We ran MACE-MPA-0 (machine-learned potential) on Ca2 Sc3 Se6 in C2/m and found that its B<sub>0</sub> is 46 GPa.
When cubic GeS in Fm-3m is calculated with DFT (r2SCAN), the average volume per atom is 19.6 Å³/atom. Experiment gives GeS (Pnma) a volume of 20.48 Å³/atom (diffraction).
We ran rSCAN on In2 N6 Sc3 Y1 in Amm2 and found that its electron band mass is 0.42 m₀.
When Fe3 Ir1 N1 in Pm-3m is calculated with PBEsol+SOC, the total magnetic moment per atom is 1.42 μB per atom.
We ran DFT-PBEsol on In7 Te10 in R32 and found that its electron band mass is 0.12 m₀.
We ran r²SCAN+D3(BJ) on Li2TeF6 in P-31m (P-31m order with 33% unlike pairs) (remark: doubtful: it includes the strain energy of another functional's geometry) and found that its energy relative to the P-31m ordering with 67% unlike pairs is 474.0 meV/atom.
We ran DFT (r2SCAN) on Mg1 Zn1 Zr1 in P4/nmm (+3% shear strain between [100] and [001]) and found that its theoretical E<sub>gap</sub> is 0.00 eV.
When Fe1 In2 in Fddd is calculated with DFT-PBEsol (remark: not the ground state), the formation enthalpy is 0.31 eV/atom.
We ran DFT (LDA) on Fe2 Ge1 Zr1 in Fm-3m and found that its formation enthalpy is -0.49 eV/atom.
When S3 Sr1 V1 in Pm-3m (on the lattice of SrSiS3) is calculated with MACE-MPA-0 (machine-learned potential), the B<sub>0</sub> is 66 GPa.
We ran DFT-PBEsol on Pt1 Zn8 in I4/mmm (-1% biaxial strain in the (001) plane) (remark: doubtful) and found that its E<sub>strained</sub> − E<sub>unstrained</sub> is 1.268 meV/atom.
We ran DFT (r2SCAN) on Cu3 Fe4 Pt2 in Imm2 and found that its formation enthalpy is -0.08 eV/atom.
We ran hybrid DFT (HSE06) on La1 O8 Ta2 Y1 in I-4 and found that its theoretical minimum direct band gap is 6.271 eV.
We ran HSEsol on TiSn3S8 in P3m1 and found that its theoretical E<sub>gap</sub> is 1.34 eV.
We ran DFT (LDA) on Ag1 Co1 in R-3m (at 8 GPa) and found that its DOS within ~0.2 eV of E<sub>F</sub> is 1.193 states/eV per atom, its average Fermi velocity is 3.107 10⁵ m/s, its spin polarisation in the vicinity of the Fermi level is -74.13 %, its largest single-site spin moment (m<sub>max</sub>) is 1.632 μB, its magnetocrystalline anisotropy energy (positive for an easy axis) is -0.097 meV/atom and its magnetocrystalline anisotropy energy per unit volume (positive values favor an easy axis) is -1.181 MJ/m³.
We ran DFT (r2SCAN) on Sn3SSeTe in C2/m (C2 order with 57% unlike pairs) (remark: doubtful: the cell's symmetry or starting geometry may have kept it from a lower structure) and found that its energy relative to the ordered Imm2 structure is -3.157 meV/atom.
When Cs2PbTe2 in Ibam is calculated with hybrid DFT (HSE06) (remark: doubtful), the electron band mass is 1.11 m₀.
We ran SevenNet-0 (machine-learned potential) on Mo1 V2 in P6<sub>3</sub>/mmc and found that its formation enthalpy is -0.04 eV/atom.
When PdAgZnCd in F-43m is calculated with PET-OMat-S (machine-learned potential), the frequency of the lowest Γ-point optical mode (negative values denote imaginary frequencies) is 94.04 cm^-1.
We ran hybrid DFT (HSE06) on Se3 Te1 Ti1 Zr1 in Cm (at 4.5 GPa) and found that its theoretical E<sub>gap</sub> is 0.00 eV.
We ran SOGGA11 on O6 Ru2 Sr1 in P-31m and found that its isotropic shear modulus μ (Hill approximation) is 32.78 GPa, its Young's modulus (Voigt–Reuss–Hill average) is 87.00 GPa, its elastic constant C<sub>11</sub> is 193.9 GPa, its elastic constant C<sub>12</sub> is 102.2 GPa, its elastic constant C<sub>13</sub> is 36.74 GPa and its elastic constant C<sub>33</sub> is 94.79 GPa.
When B1 C1 Si2 Ti6 in C2/m is calculated with DFT (r2SCAN), the DOS within ~0.2 eV of E<sub>F</sub> is 0.610 states/eV per atom.
We ran hybrid DFT (HSE06) on La1 Na1 O6 Zr2 in R3 (-2.25% uniaxial strain along [1-100]) and found that its unit-cell parameter a is 5.650 Å, its c is 14.36 Å, its crystallographic density D<sub>x</sub> is 5.447 g/cm³, its mean nearest-neighbour distance is 2.120 Å, its distance from zirconium to the closest atom in its first coordination shell is 2.034 Å and its longest Zr–neighbour distance in the first coordination sphere is 2.164 Å.
We ran WC on HfTiP in P-62m (-0.5% uniaxial strain along [11-20]) and found that its theoretical E<sub>gap</sub> is 0.00 eV.
When TaRh2Al5 in Cm is calculated with PET-OMAD-S (machine-learned potential), the average volume per atom is 14.8 Å³/atom.
When In2 Se3 Y7 in C2/m (+1.5% biaxial strain in the (001) plane) is calculated with PET-OMAD-S (machine-learned potential), the E<sub>strained</sub> − E<sub>unstrained</sub> is 2.915 meV/atom and the mean in-plane stress (negative in compression) is 1.155 GPa.
We ran DFT (LDA) on Ge1 Pd4 Si1 in P4/mmm (remark: doubtful: it includes the strain energy of another functional's geometry) and found that its formation enthalpy is -0.56 eV/atom.
We ran DFT (LDA) on MnZn12 in Im-3 (on the lattice of MnAl12) and found that its DOS within ~0.4 eV of E<sub>F</sub> is 0.437 states/eV per atom, its spin polarisation in the vicinity of the Fermi level is -10.06 % and its largest single-site spin moment (m<sub>max</sub>) is 2.695 μB.
When Hf4MgC2As in P-6m2 (+1.6% uniaxial strain along [0001]) is calculated with vdW-DF-C09, the DOS within ~0.2 eV of E<sub>F</sub> is 0.599 states/eV per atom.
When Ge2 N1 Zr6 in P-31m (+2% biaxial strain in the (11-20) plane) is calculated with DFT (r2SCAN), the perpendicular strain ε<sub>⊥</sub> along the (11-20) normal is -1.878 %.
When FeCo3Zn3O8 in C2/m is calculated with PBE+U, the formation enthalpy is -1.42 eV/atom.
We ran hybrid DFT (HSE06) on Al1 Ga2 In2 Sb5 in I-4m2 and found that its average volume per atom is 31.4 Å³/atom.